Computed values

compound & space group & case & method & remark & result & measured \\
\hline
NaSc(SeO3)2 & Pnma & on the r2SCAN structure & mTASK & - & computed band-gap energy 5.32 eV & optical gap 5.5 eV (298 K, UV-vis diffuse reflectance) \\
rhombohedral TlBiS2 & R-3m & - & HSEsol & - & E_form -0.42 eV per atom & - \\
orthorhombic LuNiSi3 & Cmmm & - & DFT (LDA) & - & average volume per atom 15.0 A^3/atom & - \\
BaSm2Ti4O12 & Pm & - & HSEsol & - & E_form -3.47 eV per atom & - \\
normal spinel MgAl2O4 & - & - & HSEsol & - & polycrystalline shear modulus G 108 GPa; tensile modulus (isotropic) 275 GPa; polycrystalline Poisson's ratio ν 0.280; elastic stiffness constant C11 291 GPa; elastic stiffness constant C12 167 GPa; elastic stiffness constant C13 167 GPa & shear modulus 112 GPa (ceramic, 298 K, dense, grain size 10 um), Young's modulus 238 GPa (ceramic), Poisson's ratio 0.28 (spinel, ceramic), C11 279 GPa (cubic, single crystal), C12 155.4 GPa (spinel, 293 K) \\
zincblende BeTe & - & - & DFT (LDA) & - & optical dielectric constant 7.50 & electronic permittivity 7 (zinc blende, 298 K, infrared reflection) \\
orthorhombic LaAu & Pnma & - & DFT (LDA) & - & cell parameter a 7.437 angstrom; lattice constant b 4.740 angstrom; lattice parameter c 5.843 angstrom & a = 7.605 Å (single crystal, 295 K, single-crystal X-ray diffraction, on the paper's own axes) \\
cubic HgCr2S4 & Fd-3m & - & optB88-vdW & - & E_form -0.65 eV per atom & - \\
monoclinic K3Nb2AsSe11 & Cc & on the r2SCAN+rVV10 structure & LC-ωPBE & - & computed band-gap energy 6.51 eV & - \\
alamosite (PbSiO3) & - & - & PET-MAD (a learned potential that was trained on r²SCAN), at its own relaxed structure and not DFT's & - & average volume per atom 15.0 A^3/atom & volume 14.93 Å³/atom (diffraction) \\
orthorhombic GeS2 & - & - & r²SCAN+D3 & - & average volume per atom 25.4 A^3/atom & volume 24.82 Å³/atom (diffraction) \\
monoclinic Pb4FeSb6S14 & P21/c & - & DFT-PBE & - & E_form -0.34 eV per atom & - \\
spinel Ge3N4 & - & - & vdW-DF-cx & - & elastic stiffness constant C33 372 GPa; elastic stiffness constant C44 222 GPa; elastic stiffness constant C66 222 GPa & - \\
NaBrO3 & P213 & - & RPBE & - & cell parameter a 7.059 angstrom & a = 6.733 Å (cubic) \\
cubic Tm2S3 & Ia-3 & - & optB88-vdW & - & E_form -2.23 eV per atom & - \\
cubic Cd4As2I3 & Pa-3 & - & vdW-DF3-opt2 & - & average volume per atom 30.9 A^3/atom & volume 30.46 Å³/atom (diffraction) \\
monoclinic KB3O5 & P21/c & - & vdW-DF3-opt2 & - & E_form -2.55 eV per atom & K2B6O10 (phase not stated): formation enthalpy -1107.4 kcal/mol (polycrystal, 298 K, solution calorimetry) \\
chalcopyrite ZnSnAs2 & I-42d & - & DFT-PBE & - & bulk modulus B0 53 GPa & - \\
zircon LuVO4 & - & - & RPBE & the highest polar mode's & frequency of the q = 0 transverse optical mode 773 1/cm & - \\
RbFeMo2O8 & P-3m1 & - & DFT-PBE & - & E_form -1.91 eV per atom & - \\
B1 RbI & - & - & PBE0 & - & bulk modulus B0 10 GPa & bulk modulus 11.1 GPa (298 K, adiabatic) \\
HfB2O5 & P21/c & - & AM05 & - & computed smallest direct band-gap energy Eg,dir 4.60 eV & - \\
scheelite-type BaWO4 & I41/a & - & BLYP & - & elastic stiffness constant C33 73.1 GPa; elastic stiffness constant C44 24.0 GPa; elastic stiffness constant C66 26.9 GPa & - \\
stibiocolumbite (NbSbO4) & - & - & r²SCANh & - & computed band-gap energy 3.70 eV & band gap 3.1 eV (powder) \\